Simulation summary

Task: estimate the GGA-PBEsol result for Al2CuAgO4 (P-6m2) (at 9 gigapascals).
Answer: lattice constant a 2.813 Å, lattice constant c 11.64 Å, density 6.022 g/cm³, mean distance to the nearest neighbour 1.889 Å and mean distance from the Ag site to its 2 nearest neighbours 2.065 Å

Task: estimate the GGA-PBE result for Sn2Au2Ag3Pd (Pm) ((010) biaxial strain, ε = +0.5%).
Answer: lattice constant a 5.199 Å, lattice constant b 4.773 Å, lattice constant c 6.101 Å, density 11.64 g/cm³, mean distance to the nearest neighbour 2.924 Å and shortest distance from Ag to its first shell of neighbours 2.916 Å

Q: What does GGA-PBEsol give for Zr2SiPb (Pmn21) (-3% strain applied along the [010] axis)?
A: The lattice constant a is 4.018 Å, the lattice constant b is 7.182 Å, the lattice constant c is 5.678 Å, the density is 8.468 g/cm³, the mean distance to the nearest neighbour is 2.749 Å and the shortest distance from Si to its first shell of neighbours is 2.709 Å.

Q: What does GGA-PBEsol give for Mn2Sr2O5 (Pbam) (ferromagnetic order)?
A: The lattice constant a is 5.488 Å, the lattice constant b is 10.80 Å, the lattice constant c is 3.773 Å, the density is 5.420 g/cm³ and the mean distance to the nearest neighbour is 2.053 Å.
As measured, Mn2Sr2O5 (Pbam) has a = 5.523, b = 10.761, c = 3.811 Å (diffraction, on the paper's own axes).

Q: What does GGA-PBE give for CuGdAs2 (P4/nmm)?
A: The lattice constant a is 3.935 Å, the lattice constant c is 9.946 Å, the density is 7.991 g/cm³ and the mean distance to the nearest neighbour is 2.695 Å.
Experiment gives it a = 3.917 Å (powder X-ray diffraction).

Task: estimate the GGA-PBEsol result for BaSrZr2O6 (Amm2) (+1.5% biaxial strain in the (100) plane).
Answer: lattice constant a 8.242 Å, lattice constant b 5.966 Å, lattice constant c 5.983 Å, density 5.684 g/cm³, mean distance to the nearest neighbour 2.196 Å and shortest distance from O to its first shell of neighbours 2.049 Å

Q: What does GGA-PBEsol give for Pb2P2S7 (C2) (+0.5% uniaxial strain along [001])?
A: The lattice constant a is 11.75 Å, the lattice constant b is 6.114 Å, the lattice constant c is 7.639 Å, the density is 4.432 g/cm³, the mean distance to the nearest neighbour is 2.186 Å and the shortest distance from P to its first shell of neighbours is 1.995 Å.

Q: What does GGA-PBEsol give for ZrAgTeSe (R3m) (at 8 GPa)?
A: The lattice constant a is 3.629 Å, the lattice constant c is 21.91 Å, the density is 8.087 g/cm³ and the mean distance to the nearest neighbour is 2.731 Å.

Q: What does r²SCAN give for ordered ZnS0.5Se0.5 (P3m1)?
A: The lattice constant a is 3.903 Å, the lattice constant c is 6.409 Å, the density is 4.749 g/cm³, the mean distance to the nearest neighbour is 2.364 Å, the shortest distance from Zn to its first shell of neighbours is 2.333 Å and the longest distance from Zn to its first shell of neighbours is 2.456 Å.

Task: estimate the GGA-PBEsol result for Nb4Ta3N7 (C2/m) (at 3 gigapascals).
Answer: lattice constant a 13.35 Å, lattice constant b 3.083 Å, lattice constant c 7.651 Å, density 11.52 g/cm³, mean distance to the nearest neighbour 2.159 Å and shortest distance from Ta to its first shell of neighbours 2.145 Å

Task: estimate the GGA-PBE result for PbZrO3 (Amm2) (-1% biaxial strain in the (001) plane).
Answer: lattice constant a 4.124 Å, lattice constant b 5.867 Å, lattice constant c 6.137 Å, density 7.748 g/cm³, mean distance to the nearest neighbour 2.107 Å and shortest distance from Zr to its first shell of neighbours 2.022 Å
Experimentally, PbZrO3 (Amm2) has a = 4.134, b = 5.89, c = 5.897 Å (diffraction, on the paper's own axes). Experimentally, unstrained PbZrO3 (Pbam) has a density of 8.3 g/cm³.

Q: What does r²SCAN give for MgSnSiGeN4 (Cm) ((001) biaxial strain, ε = +1%)?
A: The lattice constant a is 8.868 Å, the lattice constant b is 5.545 Å, the lattice constant c is 5.015 Å, the density is 4.851 g/cm³, the mean distance to the nearest neighbour is 1.850 Å and the shortest distance from Mg to its first shell of neighbours is 2.082 Å.

Task: estimate the r²SCAN result for MoLiCsS4 (F-43m).
Answer: lattice constant a 10.41 Å, density 2.140 g/cm³ and mean distance to the nearest neighbour 2.507 Å

Task: estimate the r²SCAN result for ordered Ge0.5Si0.5O2 (P63mc).
Answer: lattice constant a 5.415 Å, lattice constant c 8.835 Å, density 2.438 g/cm³ and mean distance to the nearest neighbour 1.621 Å

Q: What does GGA-PBEsol give for Al3CuNi2 (Pm) ((100) biaxial strain, ε = +0.75%)?
A: The lattice constant a is 4.373 Å, the lattice constant b is 2.810 Å, the lattice constant c is 6.200 Å, the density is 5.718 g/cm³, the mean distance to the nearest neighbour is 2.454 Å and the shortest distance from Cu to its first shell of neighbours is 2.497 Å.

Task: estimate the GGA-PBEsol result for Sr2BN2Br (R-3m) ((0001) biaxial strain, ε = -2%).
Answer: lattice constant a 4.004 Å, lattice constant c 26.89 Å, density 3.924 g/cm³, mean distance to the nearest neighbour 2.036 Å, shortest distance from Br to its first shell of neighbours 3.241 Å and longest distance from Br to its first shell of neighbours 3.241 Å
As measured, unstrained Sr2BN2Br (trigonal) has a density of 3.77 g/cm³ (X-ray density). As measured, unstrained Sr2BN2Br (R-3m) has a = 4.117 Å (powder X-ray diffraction).